First-principles data

Task: estimate the DFT-r2SCAN result for Ba4Si2O in P21/m.
Answer: density 4.33 g/cm³, energy above competing phases 111 meV/atom, cohesive energy 3.95 eV/atom and states at Fermi level 0.19 per eV per atom

Task: estimate the r2SCAN+rVV10 result for a PtCd7Sb16(010) slab in I222.
Answer: surface energy 0.39 J/m²

Q: What does DFT-r2SCAN give for Zr6Ru7Ga16 in Fm-3m?
A: The density is 8.42 g/cm³, the energy above competing phases is 64 meV/atom, the cohesive energy is 4.79 eV/atom and the states at Fermi level is 0.42 per eV per atom.

Q: What does r2SCAN+rVV10 give for ZnAl2GeN4 in Pmn21?
A: The magnetic moment is 0.00 μB per atom.

Q: What does r2SCAN+rVV10 give for SrIr2Ge2 in I4/mmm?
A: The volume is 18.8 Å³ per atom.

Q: What does DFT-r2SCAN give for Sr2EuSbO6 in P21/c?
A: The magnetic moment is 0.60 μB per atom.

Q: What does r2SCAN+rVV10 give for NaBa2Ta3O9 in P-3m1?
A: The density is 8.28 g/cm³, the energy above competing phases is 14 meV/atom, the cohesive energy is 6.88 eV/atom and the states at Fermi level is 0.19 per eV per atom.

Task: estimate the DFT-HSE06 result for Ag2VO2(AsO4) in P-1.
Answer: theoretical least direct gap 2.96 eV

Q: What does r2SCAN+rVV10 give for Ba3OSe2 in C2/c?
A: The magnetic moment is 0.00 μB per atom.

Task: estimate the DFT-r2SCAN result for Ni6Cd2CN in P4/mmm.
Answer: shear modulus 69 GPa and Young's modulus 187 GPa

Q: What does RPBE give for a Ce2CoCuGe4(113) slab in Amm2 (remark: on the Co side of (113), C next to Co, O to Ce and Co)?
A: The barrier to splitting adsorbed CO2 in RPBE is 0.64 eV, the barrier to splitting gaseous CO2 in RPBE is 0.096 eV and the transition-state energy for splitting CO2 in RPBE is 0.10 eV.

Q: What does the study of a defect (r2SCAN, against HSE06's band edges) give for interstitial Na in AgHg2AlS4 in I-42m?
A: The defect's formation energy in mid-gap, under the growth that favours it is 0.57 eV and the interstitial's formation energy in mid-gap, from its element is -1.47 eV.

Q: What does DFT-r2SCAN give for Mg6Ni16Ge7 in Fm-3m?
A: The shear modulus is 66 GPa and the Young's modulus is 172 GPa.

Task: estimate the DFT-r2SCAN result for a La20Ag3AuS32(110) slab in I-4.
Answer: surface energy 0.59 J/m²

Q: What does DFT-r2SCAN give for the chlorine interstitial (Cl_i) in Al8Ge in I4/mmm (remark: sensitive to the k-mesh)?
A: The binding energy of one added Cl atom is -1.98 eV.

Q: What does DFT-r2SCAN give for nickel pyrovanadate in P21/c?
A: The largest atomic moment is 1.61 μB, the magnetisation is 0.00 T and the lead of parallel spins over the best other order is -6 meV per magnetic atom.

Q: What does r2SCAN+rVV10, against HSE06's band edges give for a bismuth substitutional on sulfur (Bi_S) in Ba3SiS5 in Pnma?
A: The defect's donor level, below the conduction-band bottom is 2.23 eV, the defect's acceptor level, above the valence-band top is 2.36 eV and the defect's deepest level, from the nearer band edge is 1.59 eV.

Task: estimate the r2SCAN+rVV10 result for a Hg8Cd3RuTe12(010) slab in P1.
Answer: surface energy 0.30 J/m²

Task: estimate the DFT-r2SCAN result for In3SeS3 in I-43m.
Answer: volume 23.3 Å³ per atom

Task: estimate the HSE06+D3 result for ZnAlSbTe in Pmn21.
Answer: volume 27.8 Å³ per atom

Task: estimate the DFT-r2SCAN result for claudetite (As2O3) in P21/c.
Answer: electronic permittivity 3.82

Q: What does DFT-r2SCAN give for Sc2TiO5 in Cmc21?
A: The electronic permittivity by r2SCAN is 4.40.

Q: What does DFT-r2SCAN give for Sc3Zr4N8 in C2/m?
A: The volume is 12.4 Å³ per atom.

Task: estimate the r2SCAN+rVV10 result for Si7C in P-43m.
Answer: shear modulus 81 GPa and Young's modulus 196 GPa

Task: estimate the DFT-r2SCAN result for strontium monosilicide in Pnma.
Answer: magnetic moment 0.00 μB per atom

Task: estimate the r2SCAN, against HSE06's band edges result for a rhodium substitutional on silicon (Rh_Si) in zinc silicate-IV.
Answer: defect's donor level, below the conduction-band bottom 2.36 eV, defect's acceptor level, above the valence-band top 3.23 eV and defect's deepest level, from the nearer band edge 2.29 eV

Task: estimate the DFT-HSE06 result for CuGaSnS4 in I-4.
Answer: theoretical least direct gap 2.12 eV and theoretical band gap with spin-orbit coupling 2.12 eV

Task: estimate the r2SCAN+U result for K2MnV2O7 in P-421m.
Answer: formation energy -2.39 eV per atom

Q: What does an estimate of Ce³⁺'s light (PBEsol ΔSCF and a learned potential's force constants) give for La9Al5Se21 in R3?
A: The estimated Stokes shift of Ce³⁺ is 0.22 eV and the estimated width of each of Ce³⁺'s two emission bands at 300 K is 180 meV.

Task: estimate the DFT-r2SCAN result for L12 NiPt3 in Pm-3m.
Answer: volume 14.3 Å³ per atom

Task: estimate the the study of a defect (r2SCAN, along one configuration coordinate) result for a chromium substitutional on scandium (Cr_Sc) in scandium oxide in R-3c.
Answer: width of the defect's emission band at half its height, at 300 K 0.69 eV and defect's Huang-Rhys factor 13.6

Task: estimate the DFT-r2SCAN result for WCr2 in I4/mmm (non-spin-polarized).
Answer: volume 12.9 Å³ per atom